Q: What does rev-vdW-DF2 give for orthorhombic SnO (space group Pmn2_1) (-1% biaxial strain in the (100) plane)?
A: The cell volume per atom is 18.7 Å3/atom.
Measurements on unstrained SnO (P4/nmm) find a volume of 18.13 Å³/atom (296 K, diffraction).

Task: estimate the GFN1-xTB (tight binding) result for orthorhombic Ga6AsP5 (space group C222) (+0.8% uniaxial strain along [010]).
Answer: elastic strain energy 0.320 meV/atom and tension-positive uniaxial stress 0.577 GPa

Q: What does rVV10 give for rhombohedral CS14 (space group R-3m) (+1.5% biaxial strain in the (0001) plane)?
A: The cell volume per atom is 25.9 Å3/atom.
Measurements on unstrained CS14 (R-3m) find a volume of 25.30 Å³/atom (diffraction).

Task: estimate the DFT-LDA result for orthorhombic Y4AsSb2Se (space group Imma) (Imma order with 62% unlike pairs).
Answer: mean density of states in a window of roughly ±0.4 eV centred on E_F 0.262 states/eV per atom

Task: estimate the r²SCAN result for hexagonal Ti4GaC3 (space group P6_3/mmc).
Answer: formation energy -0.99 eV atom⁻¹

Q: What does GGA-PBEsol give for Ag2Cu3CoSn2 (space group Pm) (at 8 GPa)?
A: The cell volume per atom is 14.2 Å3/atom.

Q: What does DFT-LDA give for InGaB2N4 (space group I-42m)?
A: The cell volume per atom is 9.0 Å3/atom.

Task: estimate the MACE-MPA-0 (machine-learned potential) result for monoclinic ordered MgSnTe0.25S0.25Se1.5 (space group Cm).
Answer: cell volume per atom 28.9 Å3/atom

Q: What does PBEsol+DMFT give for monoclinic VAu4 (space group C2/m)?
A: The highest long-lived on-site d-electron moment in the paramagnetic (PM) phase is 2.773 Bohr magnetons and the maximum short-time (τ = 0) d-shell moment is 3.094 Bohr magnetons.

Q: What does GGA-PBEsol give for rhombohedral Ag2Fe3Ge (space group R-3m) (remark: not the ground state)?
A: The cell volume per atom is 13.7 Å3/atom.

Task: estimate the PBEsol+SOC result for tetragonal MnSi2 (space group P4/mmm).
Answer: mean density of states in a window of roughly ±0.2 eV centred on E_F 0.611 states/eV per atom

Q: What does HSE give for cubic RbNa2Bi (space group Fm-3m)?
A: The theoretical direct gap E_g,dir is 0.556 eV.

Q: What does HSE12s+SOC give for Ba2ZnMg (space group Imm2) (on the lattice of Ba2ZnAl)?
A: The Fermi-surface average of v_F is 3.828 10⁵ m/s.

Q: What does GGA-PBEsol give for tetragonal Sc2CrNi9 (space group P4/mmm) (+1.5% uniaxial strain along [001])?
A: The a is 3.572 Å, the cell length c is 10.98 Å, the calculated density is 7.942 g/cc, the nearest-neighbor distance averaged over all atoms is 2.482 Å, the shortest Ni–neighbor distance in the first coordination shell is 2.438 Å and the maximum first-shell bond length around nickel is 2.664 Å.

Q: What does r²SCAN give for rhombohedral Li2CaAg2P2 (space group R-3m) (-1.6% biaxial strain in the (10-10) plane)?
A: The cell volume per atom is 17.1 Å3/atom.

Q: What does GGA-PBEsol give for rhombohedral MgB2GeO6 (space group R-3) (+4.5% shear strain between [1-100] and [0001])?
A: The directional harmonic mean hole mass ⟨1/m_h*⟩⁻¹ is 1.498 mₑ, the elastic strain energy is 3.929 meV/atom and the shear component of the stress tensor is 3.187 GPa.

Task: estimate the r²SCAN result for rhombohedral MgInGaSiO6 (space group R3).
Answer: theoretical direct gap E_g,dir 3.749 eV

Task: estimate the GGA-PBEsol result for monoclinic Au3Sc3S3Te2Se (space group Cm).
Answer: cell volume per atom 22.8 Å3/atom

Q: What does r²SCAN give for orthorhombic AgCuAu2Sn2 (space group Immm) (+2% uniaxial strain along [100], other dimensions held)?
A: The mean density of states in a window of roughly ±0.2 eV centred on E_F is 0.322 states/eV per atom, the elastic strain energy is 2.706 meV/atom and the tension-positive uniaxial stress is 2.279 GPa.

Q: What does r²SCAN+rVV10 give for rhombohedral La2NiHfO6 (space group R-3) (remark: not the ground state)?
A: The magnetic moment per atom is 0.20 μ_B/atom.

Q: What does DFT-LDA give for tetragonal Cs2Cd2PBi (space group P4mm)?
A: The mean density of states in a window of roughly ±0.2 eV centred on E_F is 0.074 states/eV per atom, the G_VRH is 15.55 GPa, the VRH Young's modulus is 39.59 GPa, the elastic constant C11 is 61.06 GPa, the elastic constant C12 is 13.72 GPa and the elastic constant C13 is 18.40 GPa.

Q: What does GGA-PBEsol give for hexagonal NiZn2Ga (space group P6_3/mmc)?
A: The theoretical E_gap is 0.00 eV.

Q: What does v2-sregTM give for tetragonal YFe2GeP (space group I4mm) (-1.2% uniaxial strain along [110])?
A: The mean density of states in a window of roughly ±0.2 eV centred on E_F is 0.566 states/eV per atom.

Q: What does GGA-PBEsol give for cubic TiV2Cr (space group Fm-3m)?
A: The elastic constant C44 is 19.72 GPa, the VRH Poisson's ratio is 0.417, the longitudinal sound velocity v_l (polycrystalline) is 6.016 km s⁻¹, the speed of sound (shear waves, polycrystal) is 2.272 km s⁻¹ and the Debye temperature from elastic wave velocities is 325.4 K.